hexagonal Ti6SeO5 [P-62m, No. 189] (+2% biaxial strain parallel to (10-10), zero out-of-plane strain) was studied in DFT (PBEsol) (remark: without LO-TO splitting), where its highest zone-center phonon equals 443 cm⁻¹. Within DFT (PBEsol), monoclinic B3PAsSb [Cm, No. 8] (uniaxial strain ∥ [100]: +1.6%) (remark: without LO-TO splitting) is found to have a highest zone-center phonon of 744 cm⁻¹. Within DFT (PBEsol), rhombohedral CsBrF6 [R-3m, No. 166] (cell parameters taken from CsClF6) (remark: without LO-TO splitting) is found to have a highest zone-center phonon of 558 cm⁻¹. When unstrained CsBrF6 (R-3) is measured, the highest zone-centre phonon is 562 cm⁻¹ (powder, Raman). Within r2SCAN meta-GGA, monoclinic Cu2CdSiSSe3 [Cm, No. 8] (uniaxial strain ∥ [100]: +1.6%) (remark: without LO-TO splitting) is found to have a highest zone-center phonon of 456 cm⁻¹. Within HSE06 hybrid DFT, Cd3Pt4Cu [I4/mmm] (remark: without LO-TO splitting) is found to have a highest zone-center phonon of 188 cm⁻¹. orthorhombic Hf2TiCoV4Ge4 [Amm2, No. 38] (at 5 gigapascals) was studied in DFT (PBEsol) (remark: without LO-TO splitting), where its highest zone-center phonon equals 355 cm⁻¹. monoclinic CdAsO2Cl [P21/m, No. 11] was studied in DFT (PBEsol) (remark: without LO-TO splitting), where its highest zone-center phonon equals 642 cm⁻¹. Within DFT-LDA, rhombohedral CsIO3 [R3m, No. 160] (remark: without LO-TO splitting) is found to have a highest zone-center phonon of 644 cm⁻¹. Within MACE-MPA-0 (machine-learned potential), tetragonal Na2MgSiSe4 [I-42m, No. 121] (remark: without LO-TO splitting) is found to have a highest zone-center phonon of 394 cm⁻¹. Within rev-vdW-DF2, tetragonal Y2PdRh [P4/mmm, No. 123] (remark: without LO-TO splitting) is found to have a highest zone-center phonon of 200 cm⁻¹. Within DFT (PBEsol), Pb5SeTe4 [R3m] (remark: without LO-TO splitting) is found to have a highest zone-center phonon of 149 cm⁻¹. Within DFT (PBEsol), tetragonal CuZnHgBTe4 [I-4, No. 82] (remark: without LO-TO splitting) is found to have a highest zone-center phonon of 526 cm⁻¹. Within r2SCAN meta-GGA, infinite-layer CaCuO2 (ε_biax = +2% in the (100) plane) (remark: without LO-TO splitting) is found to have a highest zone-center phonon of 633 cm⁻¹. Experimentally, CaCuO2 (infinite-layer, P4/mmm) has a highest zone-centre phonon of 573 cm⁻¹ (film, 300 K, infrared reflectivity). Within HSE06 hybrid DFT, HfAu2In [P4/mmm] (remark: without LO-TO splitting) is found to have a highest zone-center phonon of 136 cm⁻¹. monoclinic TaTiC [Cm, No. 8] was studied in DFT (PBEsol) (remark: without LO-TO splitting), where its highest zone-center phonon equals 709 cm⁻¹. Hg2Mg4SeTe5 [P3m1] was studied in PET-OMat-S (machine-learned potential) (remark: without LO-TO splitting), where its highest zone-center phonon equals 285 cm⁻¹. orthorhombic Hf2Ti2N3 [Imm2, No. 44] was studied in MACE-MPA-0 (machine-learned potential) (remark: without LO-TO splitting), where its highest zone-center phonon equals 557 cm⁻¹. monoclinic SnPbYI7 [Cm, No. 8] was studied in DFT (PBEsol) (remark: without LO-TO splitting), where its highest zone-center phonon equals 184 cm⁻¹. monoclinic YGaAl2N4 [Cm, No. 8] was studied in r2SCAN meta-GGA (remark: without LO-TO splitting), where its highest zone-center phonon equals 742 cm⁻¹. Within PET-OMat-S (machine-learned potential), tetragonal GaB2N2P [I-4m2, No. 119] (ε_biax = +1.2% in the (001) plane) (remark: without LO-TO splitting) is found to have a highest zone-center phonon of 875 cm⁻¹. hexagonal HfZrCN [P-6m2, No. 187] was studied in DFT (PBEsol) (remark: without LO-TO splitting), where its highest zone-center phonon equals 693 cm⁻¹. Within SevenNet-l3i5 (machine-learned potential), trigonal GaB3As4 [P-3m1, No. 164] (remark: without LO-TO splitting) is found to have a highest zone-center phonon of 672 cm⁻¹. BaMg4La [F-43m] was studied in DFT (PBEsol) (remark: without LO-TO splitting), where its highest zone-center phonon equals 264 cm⁻¹. monoclinic Rb2ThCl4IBr [Cm, No. 8] was studied in DFT (PBEsol) (remark: without LO-TO splitting), where its highest zone-center phonon equals 289 cm⁻¹.